compound; space group; case; observed; theory; remark; calculated min. direct gap [eV]
Cd2STe; P3m1; -; -; HSE06+D3(BJ); -; 0.984
SrLaGaO4; I4mm, tetragonal; -; -; GW (G0W0@PBE); -; 5.446
SiGe2; P-3m1; -; -; GGA-PBEsol; -; 0.666
SiO2; Cmcm, orthorhombic; (100) in-plane biaxial strain of -0.5%; unstrained SiO2 (P42/mnm): optical gap = 8.75 eV (single crystal, 290 K, optical absorption threshold); GGA-PBEsol; -; 5.507
HfZrS2Se2; P-3m1; +3% uniaxial strain along [1-100]; -; HSE06@PBE; -; 1.547
SnSi5C6; P3m1, trigonal; at 3 GPa; -; HSE06@PBE; -; 3.345
Ga4AlP4As; Imm2, orthorhombic; -; -; PBE+D3(BJ); -; 1.496
RbNbN2; R-3m, rhombohedral; -; -; GGA-PBE; -; 1.258
gamma-Si3N4; Fd-3m; -; band gap = 5.05 eV; r²SCAN; -; 4.050
LiAlO2; R-3m, rhombohedral; -; -; GLLB-SC; -; 7.391
hexagonal WSi2; P6222, hexagonal; (0001) in-plane biaxial strain of -1.5%; -; GGA-PBE; doubtful: the gap is so narrow that the bands may be crossed or inverted; 0.665
K3NaS2O8; P-3m1, trigonal; at 7.5 GPa; -; GGA-PBEsol; -; 6.350
RbSnI3; Pm-3m; -; -; GGA-PBEsol; doubtful: the gap is so narrow that the bands may be crossed or inverted; 0.126
Pb2ZrTiO6; Imm2, orthorhombic; [010], [001] shear strain component = +1.5%; -; HSEsol; -; 4.223
MgIn2GeO6; P-6m2; -; -; HSE06@PBE; -; 1.893
ordered Ga0.8Al0.2As; I-4, tetragonal; -2.4% biaxial strain parallel to (001), zero out-of-plane strain; Ga0.8Al0.2As (alloy, F-43m): band gap = 1.76 eV (film, low temperature, -400 mV bias, photocurrent onset); HSE; -; 1.955
Y2InGaO6; P-6m2, hexagonal; -; -; GLLB-SC; -; 5.011
orthorhombic BaTiO3; -; at the lattice parameters of PbTiO3; unstrained BaTiO3 (tetragonal, P4mm): smallest direct gap = 3.13 eV (single crystal, 298 K, from k^2 extrapolation, optical absorption edge); LDA; -; 1.946
YAl3N4; Cmmm; -; -; GGA-PBE; -; 1.784
Na2WSe4; Fd-3m, cubic; -; -; GGA-PBEsol; -; 1.235
beta-SnS; Cmcm; -; SnS (orthorhombic, Pnma): smallest direct gap = 1.3 eV (approximate); PBE0@PBE; doubtful; 1.964
MgY2S4; P-6m2, hexagonal; at the lattice parameters of MgY2Se4; -; GGA-PBE; -; 2.077
alpha-PbO; P4/nmm; -1.5% biaxial strain in the (001) plane; unstrained PbO (P4/nmm): smallest direct gap = 2.84 eV (300 K, optical absorption); GW (G0W0@PBE); -; 2.220
Ga3AlIn2N6; P31m; -1.5% uniaxial strain along [1-100]; -; HSE06@PBE; -; 2.364